First-principles data

- orthorhombic Zr2PtPdGa2 intermetallic (space group Amm2, #38): PET-OMAD-S (machine-learned potential) cell volume per atom 16.7 Å3/atom
- Rb2Cu2ZrS4 (space group C2/m): HSE cell volume per atom 22.2 Å3/atom
- monoclinic Pb2PdCl6 (lead palladium chloride) (space group P2_1/c, #14): GGA-PBEsol (remark: doubtful: it relaxed to a cell whose proportions differ from the given one's by over 8%) cell volume per atom 25.0 Å3/atom
- orthorhombic Sr4SnSiO8 (space group F222, #22): AM05 cell volume per atom 16.5 Å3/atom
- tetragonal HfPt2Pb intermetallic (space group P4/mmm, #123): BEEF-vdW cell volume per atom 19.8 Å3/atom
- monoclinic Ni2BiSbP2 (space group P2_1, #4): r²SCAN cell volume per atom 17.3 Å3/atom
- TaNbPt4Al10 (space group Cmmm): HSE cell volume per atom 15.2 Å3/atom
- LaZrPd2 (space group P4/mmm): PET-OMat-S (machine-learned potential) cell volume per atom 21.7 Å3/atom
- monoclinic CsK2NaAu2As2 (space group Pm, #6): GGA-PBEsol cell volume per atom 29.2 Å3/atom
- orthorhombic Fr8Pd4Sb3As (space group Imm2, #44): GGA-PBEsol cell volume per atom 40.0 Å3/atom
- orthorhombic dicobalt carbide (space group Pnnm, #58): GGA-PBEsol cell volume per atom 8.8 Å3/atom; vs lab value: volume 9.38 Å³/atom (diffraction)
- hexagonal SrCu3 intermetallic (space group P6_3/mmc, #194): r²SCAN cell volume per atom 19.7 Å3/atom
- tetragonal Ta3VMn2Os2 intermetallic (space group I4mm, #107): MACE-MPA-0 (machine-learned potential) cell volume per atom 14.7 Å3/atom
- CaMgSe2 (space group Amm2): GGA-PBEsol cell volume per atom 27.7 Å3/atom
- orthorhombic W2Au10ZnPd3 intermetallic (space group Amm2, #38): MACE-MPA-0 (machine-learned potential) cell volume per atom 17.1 Å3/atom
- NiIrCu12 (space group P-1): MACE-MPA-0 (machine-learned potential) cell volume per atom 12.2 Å3/atom
- tetragonal HfCoSi (hafnium cobalt silicide) (space group P4/nmm, #129): r²SCAN cell volume per atom 14.5 Å3/atom
- monoclinic Sr4Mg4GaSn3 intermetallic (space group Pm, #6): GGA-PBEsol cell volume per atom 28.2 Å3/atom
- orthorhombic AgCd2InSe4 (silver cadmium indium selenide) (space group Fmm2, #42): HSE cell volume per atom 28.6 Å3/atom
- monoclinic La2CoRh3Pt6 intermetallic (space group C2/m, #12): r²SCAN (remark: not the ground state) cell volume per atom 18.0 Å3/atom
- tetragonal Ir4CuGa3 intermetallic (space group I4/mmm, #139): GGA-PBEsol cell volume per atom 13.4 Å3/atom
- orthorhombic CaPbGeO4 (space group Fdd2, #43): HSE cell volume per atom 15.1 Å3/atom
- orthorhombic NbW2Mo3 intermetallic (space group Cmmm, #65): r²SCAN+SOC cell volume per atom 16.1 Å3/atom
- Ga4Te5Se (space group P1): PET-OMat-S+D3(BJ) (machine-learned potential) cell volume per atom 29.9 Å3/atom